First-principles data

crystal  space group  case  experiment  theory  remark  result
Bi4GeSnTe8  C2/m, monoclinic  -  -  SCAN  -  mean electron mass 0.13 electron masses
CoHfMnPt  Pmmm, orthorhombic  -1% (001) biaxial strain  -  DFT (r2SCAN)  -  density of states within about 0.2 eV of the Fermi level 0.401 states/eV per atom; mean Fermi velocity 4.499 10⁵ m/s; spin polarisation near the Fermi level -71.35 %; largest spin moment on one atom 3.615 μB
V2Ru  I4/mmm  -  -  hybrid DFT (HSE06)  -  lowest optical phonon at the zone centre (negative if imaginary) 195.3 cm⁻¹
In3Ga2NAs4  Cm  -  -  DFT (r2SCAN)  -  energy of formation -0.3 eV per atom
Al5CuIrMo  P3m1, trigonal  -  -  DFT (r2SCAN)  -  volume 15 Å³ per atom
Ta4AuC2P  P-6m2  -  -  RPA@r2SCAN  -  energy of formation -0.7 eV per atom
PdCu2Al3  P4/mmm  +1.6% biaxial strain in the (001) plane  -  hybrid DFT (HSE06)  -  density of states within about 0.2 eV of the Fermi level 0.187 states/eV per atom
LaPd3Ni2  P6/mmm  -  -  BLYP  doubtful: it includes the strain energy of another functional's geometry  energy of formation -0.4 eV per atom
K2MoOCl5  I4mm  -3% uniaxial strain along [100]  unstrained K2MoOCl5 (Pnma): volume = 25.21 Å³/atom (diffraction)  SevenNet-l3i5+D3(BJ) (machine-learned potential)  -  volume 26 Å³ per atom
HfSiC2  R3m  +2.25% uniaxial strain along [0001]  -  DFT (r2SCAN)  -  mean transverse strain -0.503 %
Ge4TiYZr4  P4/m, tetragonal  -  -  SevenNet-l3i5 (machine-learned potential)  -  shear modulus (Hill average) 46.09 GPa; Young's modulus (Hill average) 122.6 GPa; elastic constant C11 184.5 GPa; elastic constant C12 88.02 GPa; elastic constant C13 93.90 GPa; elastic constant C33 160.7 GPa
S2V  P-3m1, trigonal  keeping the SeS2 lattice  -  rev-vdW-DF2  -  mean distance to the nearest neighbour 2.440 Å; mean distance from the V site to its 6 nearest neighbours 2.440 Å
Cr5W4  P-3m1, trigonal  keeping the V5W4 lattice  -  OFR2  -  density of states within about 0.2 eV of the Fermi level 0.661 states/eV per atom
GeO5PbTi  C2/c, monoclinic  under 8 GPa pressure  -  DFT (r2SCAN)  -  lattice constant a 6.679 Å; lattice constant b 9.009 Å; lattice constant c 7.097 Å; density 6.872 g/cm³; mean distance to the nearest neighbour 1.858 Å; longest distance from O to its first shell of neighbours 1.991 Å
CdCu2S4  I4_1/a, tetragonal  -  -  SevenNet-l3i5 (machine-learned potential)  doubtful: it relaxed to a cell whose proportions differ from the given one's by over 8%; without LO-TO splitting  top optical phonon 350 cm⁻¹
NiAs-type CrS  P6_3/mmc, hexagonal  keeping the NbS lattice  -  MVS  -  net moment 2.0 μB per atom
SrAu4Sb4  I4/m  -  -  DFT (r2SCAN)  -  volume 28 Å³ per atom
Cd2Se3Sn2Te  P4mm, tetragonal  -  -  DFT (PBEsol)  -  energy of formation -0.4 eV per atom
Al6PSb5  Pmmm, orthorhombic  under 6 GPa pressure  -  DFT (r2SCAN)  -  volume 19 Å³ per atom
CaCdHP  R-3m, rhombohedral  keeping the CaZnPH lattice  -  DFT (PBEsol)  -  elastic constant C33 106.7 GPa; elastic constant C44 54.06 GPa; Poisson's ratio (Hill average) 0.281; longitudinal speed of sound in a polycrystal 5.666 km/s; transverse speed of sound in a polycrystal 3.127 km/s; elastic Debye temperature 410.4 K
PbZrO3  R-3c  +1.5% shear strain between [1-100] and [0001]  -  DFT (PBEsol)  -  mean electron mass 0.37 electron masses
Sb2Sc  P4/nmm, tetragonal  -  -  DFT (r2SCAN)  -  density of states within about 0.4 eV of the Fermi level 0.552 states/eV per atom; highest zone-centre vibration of the computed cell 204.9 cm⁻¹
Ni7W  Fm-3m, cubic  -  -  AM05  -  calculated band gap 0.0 eV
HfO6PbTi2  Fm-3m, cubic  under 8 GPa pressure  -  optB86b-vdW  doubtful  density of states within about 0.2 eV of the Fermi level 0.454 states/eV per atom; largest spin moment on one atom 0.667 μB